Computed values

[DFT (r2SCAN)] Li₂GaAlO₄ (P2/m, No. 10): volume = 8 Å³/atom
[r2SCAN+rVV10] HgWO₄ (mercury(II) tungstate) (Pca2₁, No. 29): volume = 14 Å³/atom; vs experimental value: HgWO4 (C2/c): volume 13.47 Å³/atom (295 K, diffraction)
[r2SCAN+U+rVV10] brannerite-type magnesium metavanadate: bulk modulus = 96 GPa
[DFT (r2SCAN)] MnRhP (P-62m), (20-21) surface: work function = 4.5 eV
[DFT (r2SCAN)] YPd₃Be₂ (P6/mmm, No. 191): bulk modulus = 142 GPa
[DFT (r2SCAN)] Ti5Si4 (Pnma): density = 4.30 g/cm³, energy above competing phases = -17 meV/atom, cohesive energy = 5.49 eV/atom, states at Fermi level = 0.52 per eV per atom; vs experimental value: Ti5Si4 (tetragonal, P41212): density 4.25 g/cm³
[G₀W₀@r2SCAN, with the vacuum from r2SCAN] Ca₂HfO₄(111) slab (Pbam, No. 55): ionisation energy by G0W0 at the most stable face = 6.57 eV, electron affinity by G0W0 at the most stable face = 0.29 eV
[DFT (r2SCAN)] LuGaF₆ (R3̄, No. 148): bulk modulus = 14 GPa
[DFT (r2SCAN)] ZrTeO5 (C2/c): calculated band gap = 2.6 eV
[DFT (r2SCAN)] Ruddlesden-Popper Ba₂RuO₄: calculated band gap = 0.0 eV
[DFT (r2SCAN)] NaSr₄SnSe₄ (I4̄, No. 82), neutral selenium vacancy, selenium-rich environment: defect formation energy = 4.9 eV
[DFT (r2SCAN)] Li₂MgCdAl₂P₄ (I4̄, No. 82): bulk modulus = 69 GPa
[DFT (r2SCAN)] NaAgMgSiO₄ (Pc, No. 7): shear modulus = 36 GPa, Young's modulus = 96 GPa
[DFT (r2SCAN)] NiIr₃ (I4/mmm, No. 139): net moment = 0.3 μB/atom
[r2SCAN+D4] Li₃Ag₁₅SbBr₁₇ (P31m, No. 157) (remark: the magnetic order is undecided): net moment = 0.1 μB/atom
[DFT (r2SCAN)] TaB (tantalum monoboride) (Pnma, No. 62): density = 14.16 g/cm³, energy above competing phases = -65 meV/atom, cohesive energy = 7.95 eV/atom, states at Fermi level = 0.18 per eV per atom; vs experimental value: TaB (Cmcm): density 14.28 g/cm³
[DFT (r2SCAN)] Ta2VRe3 (P63/mmc): net moment = 0.0 μB/atom
[DFT (r2SCAN)] HfTiN(021) slab (Pmn2₁, No. 31): surface energy = 2.1 J/m2
[r2SCAN+rVV10] RbScI₃ (P6₃/mmc, No. 194): elongation of the equilibrium shape = 2.52, flatness of the equilibrium shape = 1, mean surface energy of the equilibrium shape = 0.18 J/m², formation energy of a 5 nm particle = -1.406 eV per atom, sphericity of the equilibrium shape = 0.84
[DFT (r2SCAN)] TiMoAl₂Si₂ (F222, No. 22): mean energy of a set of vacancies = 2.69 eV
[DFT (r2SCAN)] CaSc₂ThHfN₅ (Cm, No. 8): density = 7.63 g/cm³, energy above competing phases = 117 meV/atom, cohesive energy = 6.49 eV/atom, states at Fermi level = 0.16 per eV per atom
[hybrid DFT (HSE06)] RbKNaTlF₆ (P2₁, No. 4): calculated band gap = 5.6 eV
[DFT (r2SCAN)] NaV₈S₁₀ (Pmm2, No. 25) (remark: the magnetic order is undecided): net moment = 0.0 μB/atom
[the study of doping limits (r2SCAN, against HSE06's band edges)] In₂Si₂O₇ (indium disilicate) (C2/m, No. 12): p-type doping limit above the valence-band top = 1.41 eV, n-type doping limit below the conduction-band bottom = -0.70 eV
[DFT (r2SCAN)] Gd₂GaHf₃N₃ (C2/m, No. 12) (remark: the magnetic order is undecided): largest atomic moment = 6.99 μB, magnetisation = 0.00 T, size of the spin polarisation at Fermi level = 0.00 %, lead of parallel spins over the best other order = -9.7 meV per magnetic atom
[r2SCAN+rVV10] Ge3SeS2 (Pnma): density = 4.55 g/cm³, energy above competing phases = 29 meV/atom, cohesive energy = 3.76 eV/atom
[DFT (r2SCAN)] Sc₂HfC₃ (Immm, No. 71): bulk modulus = 185 GPa
[DFT (r2SCAN)] TiNbCoNiSi₂ (Pmn2₁, No. 31): energy of formation = -0.8 eV/atom
[DFT (r2SCAN)] Mn3Fe2 (R-3m): calculated band gap = 0.0 eV
[DFT (r2SCAN)] Rh₃PdIn₄(112) slab (I4/mmm, No. 139): work function = 4.5 eV
[r2SCAN+rVV10] LiDyO₂ (R3̄m, No. 166): density = 6.94 g/cm³, energy above competing phases = 100 meV/atom
[DFT (r2SCAN)] TiSi₂O₆(110) slab (C2/m, No. 12): surface energy = 0.9 J/m2